Calculated properties

## CaMgSe2 (R3m)
AM05 results
mean electron effective mass: 0.95 m_e

## Ta5Nb3Pt2 (Amm2)
LDA results
remark: doubtful: it includes the strain energy of another functional's geometry
energy of mixing from Ta4Pt and Nb4Pt in the Fmmm structure: 0.617 meV/atom

## RuPdInGa (Pmmm)
PET-OMAD-S (machine-learned potential) results
lowest optical phonon at the zone centre (negative if imaginary): 98.17 cm⁻¹

## InGa3Sb2As2 (R3m)
vdW-DF2 results
volume: 31.1 Å³/atom

## HgSb2S4 (C2/m)
vdW-DF-C09 results
formation energy: -0.45 eV/atom

## CuGaSeTe (I212121), (100) biaxial strain, ε = +0.8%
GGA-PBEsol results
lowest optical phonon at the zone centre (negative if imaginary): 57.42 cm⁻¹

## ordered Si0.5Ge0.5 (P63mc), +1% (10-10) biaxial strain, out-of-plane dimension fixed
Tersoff (force field) results
remark: without LO-TO splitting
highest zone-center phonon frequency: 438 cm-1
lab value: Si0.5Ge0.5 (diamond-type random alloy, Fd-3m): highest zone-centre phonon = 490 cm⁻¹ (film, 300 K, Raman scattering)

## Mg2BiN (R-3m)
HSE results
calculated band gap: 0.00 eV

## Sn3MgO4 (Amm2)
LDA results
hole mass (harmonic mean over directions): 0.837 m_e

## GaAl2N3 (I-4m2), (001) biaxial strain, ε = -2%
LDA results
volume: 10.3 Å³/atom

## Ta5V (P4/mmm), +3% uniaxial strain along [110]
OFR2 results
density of states within about 0.2 eV of the Fermi level: 1.447 states/eV per atom
energy relative to the unstrained cell: 7.559 meV/atom
uniaxial stress, positive in tension: 4.569 GPa

## SrSnSSe (Pmm2)
B1WC results
calculated smallest direct gap: 0.978 eV

## PtNiB2 (Pmn21)
r2SCAN+rVV10 results
formation energy: -0.08 eV/atom

## ordered Cs0.5Rb0.5KAuBi (Pm)
AM05 results
calculated band gap: 0.69 eV

## MoRu2 (C2/c), same cell size and shape as MoNi2
GGA-PBEsol results
mean distance to the nearest neighbour: 2.530 Å
mean distance from the Ru site to its 12 nearest neighbours: 2.564 Å

## Nb (Im-3m), (001) biaxial strain, ε = -1%
r²SCAN results
density: 8.651 g/cm³
mean distance to the nearest neighbour: 2.851 Å
shortest distance from Nb to its first shell of neighbours: 2.851 Å
longest distance from Nb to its first shell of neighbours: 2.851 Å
strain normal to the (001) plane: 1.068 %
lab value: unstrained Nb (bc cubic, Im-3m): density = 8.57 g/cm³ (293 K)

## WCu2Al (P4mm)
GGA-PBEsol results
resistivity times mean free path, ρλ (mean over directions): 12.14 10⁻¹⁶ Ω m²
resistivity times mean free path, ρλ (in the basal plane): 10.69 10⁻¹⁶ Ω m²
resistivity times mean free path, ρλ (along c): 16.64 10⁻¹⁶ Ω m²
Poisson's ratio (Hill average): 0.322
longitudinal speed of sound in a polycrystal: 5.185 km/s
transverse speed of sound in a polycrystal: 2.656 km/s

## RbCdIrCl6 (P312)
HSE results
lattice constant a: 6.571 Å
lattice constant c: 7.304 Å
density: 3.665 g/cm³
mean distance to the nearest neighbour: 2.490 Å
mean distance from Cl to its 2 nearest neighbours: 2.498 Å

## GeO2 (Pna21), -0.5% uniaxial strain along [100]
GGA-PBEsol results
energy relative to the unstrained cell: 0.045 meV/atom
uniaxial stress, positive in tension: -0.186 GPa

## BaYNO (P4/mmm)
B1WC results
remark: doubtful
calculated band gap: 0.83 eV

## Rb2YScSe3S (Pm)
r²SCAN results
hole mass (harmonic mean over directions): 0.483 m_e
highest zone-centre vibration of the computed cell: 265.5 cm⁻¹
energy of mixing from Rb2YScSe4 and Rb2YScS4 in the P2/m structure: 1.455 meV/atom

## In2GaPAs2 (Imm2)
r2SCAN0 results
calculated smallest direct gap: 1.609 eV

## Nb8Ni3Ru (C2/m)
r2SCAN+rVV10 results
formation energy: -0.08 eV/atom

## Y4AsBiSb2 (Cmmm)
mBEEF results
volume: 28.8 Å³/atom

## AgLaZnIn2 (I4mm)
GGA-PBEsol results
volume: 22.8 Å³/atom

## scheelite-type CaMoO4 (I41/a)
DD-r2SCANH results
calculated smallest direct gap: 6.091 eV
lab value: band gap = 3.87 eV (powder, optical band gap)

## ordered BeCdS0.5Te1.5 (P-4m2)
HSE results
calculated band gap: 1.79 eV

## ilmenite-type NiTiO3, uniaxial strain ∥ [0001]: -1.5%, transverse dimensions constant
r²SCAN results
remark: not the ground state
calculated band gap: 2.14 eV

## Cd2La2Sb2N (I4/mmm)
r²SCAN results
density of states within about 0.2 eV of the Fermi level: 0.363 states/eV per atom

## Na2ScAsS4 (P2/m)
MACE-MPA-0 (machine-learned potential) results
formation energy: -1.14 eV/atom

## CuPtAl2 (Cmmm)
vdW-DF-cx results
formation energy: -0.60 eV/atom

## Zr4InB2S (P-6m2)
HSE results
calculated band gap: 0.00 eV